mBJ gives Li$_2$SnO$_2$ (No. 164) a calculated smallest direct gap of 1.651 eV.

hybrid DFT (HSE06) gives ordered W$_{0.5}$Mo$_{0.5}$Te$_2$ (No. 187) (at 1 GPa) a calculated smallest direct gap of 1.404 eV.

HSE06@PBE gives InGa$_5$P$_6$ (No. 8) (+1.2% shear deformation between [100] and [001]) a calculated smallest direct gap of 1.801 eV.

hybrid DFT (HSE06) gives Pb$_2$SnSe$_2$Te (No. 71) a calculated smallest direct gap of 0.199 eV.

HSE06@PBE gives Tl$_2$SnCl$_6$ (No. 225) (+1.6% equibiaxial strain in (110)) a calculated smallest direct gap of 3.751 eV.

PW91 gives ordered Mg$_{0.625}$Zn$_{0.375}$O (No. 160) a calculated smallest direct gap of 1.996 eV.

hybrid DFT (HSE06) gives Pb$_2$ZrTiO$_6$ (No. 107) (-2.4% equibiaxial strain in (001)) a calculated smallest direct gap of 3.897 eV.

In the lab, unstrained SrTiO3 (cubic perovskite, Pm-3m) shows a smallest direct gap of 3.75 eV. r2SCAN0 predicts that cubic SrTiO$_3$ (uniaxial strain ε = +1.5% along [001]) has a calculated smallest direct gap of 4.591 eV.

PBE0@PBE predicts that Mg$_2$C$_2$O$_3$S$_3$ (No. 5) has a calculated smallest direct gap of 4.741 eV.

PBE0@PBE predicts that RbO$_4$Cl (No. 63) has a calculated smallest direct gap of 8.369 eV.

hybrid DFT (HSE06) gives HfSiO$_4$ (No. 113) (at 10 GPa) a calculated smallest direct gap of 4.881 eV.

HSE06@PBE predicts that MgIn$_2$O$_4$ (No. 227) (in the unit cell of CdIn$_2$O$_4$) has a calculated smallest direct gap of 2.985 eV.

DFT (PBE) gives Mg4YNbO8 (I-4) a calculated smallest direct gap of 3.163 eV.

rev-vdW-DF2 predicts that RbKLa2Se4 (C2/m) has a calculated smallest direct gap of 2.360 eV.

Experiment gives unstrained SrO (NaCl structure, Fm-3m) a smallest direct gap of 5.79 eV (2 K, at X). HSE06@PBE predicts that NaCl-type SrO (uniaxial strain ε = +1% along [001]) has a calculated smallest direct gap of 5.065 eV.

DFT (PBE) predicts that an atomically thin sheet of Sc$_2$SeTe$_2$ has a calculated smallest direct gap of 1.029 eV.

HSEsol predicts that antiperovskite Ca3SnO (Pm-3m) (+3.6% shear strain between [001] and [110]) has a calculated smallest direct gap of 0.328 eV.

HSE06@PBE predicts that SiSn (P63mc) (at 6 GPa) has a calculated smallest direct gap of 1.193 eV.

HSEsol predicts that ordered CdSe$_{0.5}$S$_{0.5}$ (No. 115) (+1.5% equibiaxial strain in (001)) has a calculated smallest direct gap of 1.512 eV.

HSE06@PBE gives LaTaO$_4$ (No. 115) (in the unit cell of YTaO$_4$) a calculated smallest direct gap of 3.822 eV.

MS2 predicts that ordered In$_2$S$_{2.5}$Se$_{0.5}$ (No. 5) (at 4 GPa) has a calculated smallest direct gap of 0.979 eV.

In experiments on CdTe (F-43m), the band gap is 1.5 eV (bulk). DFT (PBEsol) predicts that zinc blende CdTe (No. 216) has a calculated smallest direct gap of 0.621 eV.

rSCAN predicts that ordered W$_{0.25}$Mo$_{0.75}$Te$_2$ (No. 187) (uniaxial strain ε = +3% along [0001]) has a calculated smallest direct gap of 1.047 eV.

Experimentally, BN (hexagonal (layered), P63/mmc) has a smallest direct gap of 6.42 eV (film, 300 K, photocurrent excitation spectroscopy). GW (G0W0@PBE) predicts that hexagonal BN has a calculated smallest direct gap of 4.955 eV.